Calculated properties

- BeGeN2 (#122), (001) biaxial strain, ε_∥ = +2.4%, ε_⊥ = 0: TM calculated bandgap 3.12 eV [observed: unstrained BeGeN2 (Pmc21): band gap 4.9 eV (powder, diffuse reflectance)]
- CuSn2 (#225): DFT-PBEsol lowest zone-centre optic mode frequency (negative when imaginary) 116.5 1/cm
- Li3Au3H4F2 (Cm): DFT-r2SCAN lowest zone-centre optic mode frequency (negative when imaginary) 53.82 1/cm, average electronic part of the relative permittivity 8.152, polarization-averaged long-wavelength refractive index 2.855
- Mo2Co (#140): PET-OMat-S (machine-learned potential) volume per atom 14.0 Å3/atom
- SrCO3 (#40): DFT-r2SCAN conduction-band effective mass 1.09 m₀
- MgCdSe2 (R3m): B3LYP calculated minimum direct energy gap 2.615 eV
- ZrRuPdGa (F-43m): DFT-PBEsol lowest zone-centre optic mode frequency (negative when imaginary) 141.8 1/cm
- MgHg4STe4 (#44), uniaxial strain ε = -1% along [001]: MACE-MPA-0 (machine-learned potential) (remark: without LO-TO splitting) ω_max(Γ) 255 1/cm